At the PBEsol+SOC level, ZrMnGe [#139] shows a DOS near EF (about ±0.2 eV) of 0.723 states/eV per atom, a largest atomic spin magnetic moment of 1.899 μ_B and a magnitude of the largest atomic orbital magnetic moment of 0.015 μ_B.
At the HISS level, Nb6MnAl [Pm-3] shows a volume per atom of 16.5 Å^3/atom.
When unstrained CsPbCl3 (Pm-3m) is measured, the volume is 35.22 Å³/atom (diffraction). At the PBEsol level, cubic caesium lead chloride [#221] (ε_biax = -0.5% in the (001) plane) shows a volume per atom of 35.1 Å^3/atom.
At the PBEsol level, HgAlInS2Te2 [#5] shows a volume per atom of 28.5 Å^3/atom.
According to r2SCAN+D3(BJ)-ATM, ZrTa3Pt2Ge4 [#2] has a computed band gap of 0.00 eV.
At the MGGAC level, Cu8AgAu [#10] (in the Pt8AgAu lattice) shows a computed band gap of 0.00 eV.
At the PET-OMAD-S+D3(BJ) (machine-learned potential) level, Ga2Al4As3Sb3 [#156] shows a Hill-averaged shear modulus GH of 29.74 GPa, a VRH Young's modulus of 76.63 GPa, an elastic constant C11 of 102.9 GPa, an elastic constant C12 of 39.49 GPa, an elastic constant C13 of 35.11 GPa and an elastic constant C33 of 117.7 GPa.
At the PBEsol level, Rb3KZn2Pb2 [#6] (in the Rb3KCd2Pb2 lattice) shows a mean nearest-neighbour distance of 3.243 angstrom and a ⟨dNN⟩ (Zn site, 2-fold coordination) of 2.681 angstrom.
According to PBEsol, ReNiZn4Cd2 [P4/mmm] has a DOS near EF (about ±0.2 eV) of 0.411 states/eV per atom.
At the r2SCAN0 level, Rb2HfCl4Br2 [#12] (in the Cs2HfCl4Br2 lattice) shows a computed minimum direct band gap of 6.116 eV.
Experimentally, unstrained CrB2 (P6/mmm) has a volume of 7.82 Å³/atom (diffraction). At the MACE-MPA-0 (machine-learned potential) level, AlB2-type chromium diboride (ε_biax = +2% in the (0001) plane) shows a volume per atom of 7.8 Å^3/atom.
At the HSE06+D3(BJ) level, gamma-selenious anhydride [#26] (under +3.6% shear between [001] and [100]) shows a computed band gap of 5.08 eV.
According to r2SCAN, NbCo4Ti5 [P4/mmm] (at 9 GPa) has a volume per atom of 13.5 Å^3/atom.
At the LDA level, an atomically thin sheet of PbFBr (in the PbFI lattice) shows a CBM depth below vacuum of 4.35 eV.
Experiment gives unstrained VPd3 (I4/mmm) a volume of 14.34 Å³/atom (diffraction). According to PBEsol, VPd3 [Pm-3m] (-0.5% biaxial strain in the (001) plane) has a volume per atom of 14.1 Å^3/atom.
According to PBEsol, MnIr5Al4 [#123] has a DOS near EF (about ±0.2 eV) of 0.260 states/eV per atom, a DOS spin polarization near EF of 57.80 %, a largest atomic spin magnetic moment of 3.598 μ_B and an orbital magnetic moment of the most magnetic element of 0.051 μ_B.